Computed values

MgZnGe2O6 in Cm by rigid-ion Morse (force field) => volume per atom 10.9 Å^3/atom
monoclinic ZrO2 in P2_1/c by DFT-PBE => volume per atom 12.0 Å^3/atom [measured: volume 11.70 Å³/atom (diffraction)]
HfTiSi2 in P21/m by MACE-MPA-0 (machine-learned potential) => volume per atom 16.0 Å^3/atom
diamond cubic Sn by revPBE => volume per atom 38.1 Å^3/atom [measured: volume 34.19 Å³/atom (diffraction)]
InGaS2 in R3m by PBE+D3(BJ) => volume per atom 23.7 Å^3/atom
GaAlSbAs in R3m by DFT-PBEsol => volume per atom 25.7 Å^3/atom
pyrite-type CoTe2 by DFT-PBE => volume per atom 21.2 Å^3/atom [measured: CoTe2 (Pnnm): volume 21.60 Å³/atom (diffraction)]
Co2CuS4 in Fd-3m by DFT-PBEsol => volume per atom 14.5 Å^3/atom [measured: volume 15.14 Å³/atom (diffraction)]
Hf5ZrN6O3 in Cm by DFT-PBEsol => volume per atom 11.7 Å^3/atom
Ti2SiGe in C2/m by PET-MAD-S 1.6 (machine-learned potential) => volume per atom 15.2 Å^3/atom
CdHgS2 in R3m by DFT-PBEsol => volume per atom 25.2 Å^3/atom
Ti2Ni2GeSi in P2_1/m by DFT-PBEsol => volume per atom 13.2 Å^3/atom